First-principles data

crystal; space group; system; functional; remark; volume [Å³ per atom]; experiment
WReS₂Te₂; #187; -; optB88-vdW; -; 23; -
ordered HgS₀.₅Te₀.₅; #115; (001) plane strained biaxially by +1%; GGA-PBEsol; -; 30; -
Ga₃Al₃As₅Sb; #156; -; PET-OMat-S (machine-learned potential); -; 25; -
Ga₄TeSe₂S; #156; -; MACE-MPA-0+D3(BJ) (machine-learned potential); -; 25; -
ordered Sn₃P₀.₅As₁.₅; #166; -; r²SCAN; -; 30; -
Ni4GeSi3; Pm; -; GGA-PBE; -; 13; -
WSe₃; #221; -; RPBE; -; 32; -
ZrPt3Si3Ge; Pm; at 12 GPa; GGA-PBE; -; 15; -
Sc₃V₃N₈; #174; -; PET-OMAD-S (machine-learned potential); -; 14; -
KSc₃VP₄; #215; (001) plane strained biaxially by +2.4%; PET-OMat-S (machine-learned potential); -; 28; -
InGa₂N₃; #156; -; PET-MAD-S 1.6+D3(BJ) (machine-learned potential); -; 13; -
TaNb₅AsP₅; #8; -; GGA-PBEsol; -; 16; -
ordered GaP₀.₆As₀.₄; #160; -; LDA; -; 21; -
TaNbO₅; #6; -; MACE-MPA-0 (machine-learned potential); doubtful; 14; -
Be2C; Fm-3m; -0.75% uniaxial strain along [111]; PET-OMAD-S (machine-learned potential); -; 7; unstrained Be2C (Fm-3m): volume 6.77 Å³/atom (diffraction)
MgCdHgO3; Cmc21; -; GGA-PBEsol; -; 15; -